According to PET-OMAD-S (machine-learned potential), an ultrathin sheet of ScSbSe3 (+1.6% biaxial strain in its plane) (remark: without LO-TO splitting) has a top zone-centre optical mode of 261 cm⁻¹. At the rVV10 level, monoclinic C2H8CdI2N4Te2 (space group P2_1/c, No. 14) shows a lowest zone-center optical phonon frequency (negative if imaginary) of 12.47 cm⁻¹. According to PET-OMat-S (machine-learned potential), rhombohedral Hf2ZrN2 (space group R3m, No. 160) has a bulk modulus B0 of 188 GPa. At the OFR2 level, orthorhombic FeSi2 (space group Cmce, No. 64) (at 6 GPa) shows a hole effective mass mh* harmonically averaged over directions of 0.267 m0. When FeSi2 (Cmce) at ambient pressure is measured, the hole mass is 0.9 m_e (multi-band fit to Udono's measured conductivity). According to DFT (r2SCAN), triclinic La2AgAuO4 (space group P-1, No. 2) (-1% uniaxial strain along [010]) (remark: doubtful) has a hole effective mass mh* harmonically averaged over directions of 0.857 m0. According to DFT (r2SCAN), trigonal Ru7RhNi2 (space group P3m1, No. 156) has a density of states within about 0.2 eV of the Fermi energy of 0.960 states/eV per atom. According to DFT (LDA), orthorhombic Al2GaPAs2 (space group Imm2, No. 44) (+4.5% shear strain between [100] and [001]) has a hole effective mass mh* harmonically averaged over directions of 0.232 m0, an E(ε) − E(0) of 7.794 meV atom⁻¹ and a σ_shear of 2.571 GPa. According to r2SCAN+D3(BJ), cubic SiCl4 (space group I-43m, No. 217) (remark: doubtful: two programs disagree under rev-vdW-DF2) has a mean atomic volume of 32.1 Å³ per atom.